Benchmark for Ce3GaN (Pm-3m)

Lattice constant a: calculated: DFT (PBEsol) 4.763 Å | lab: 4.982 Å (X-ray powder diffraction)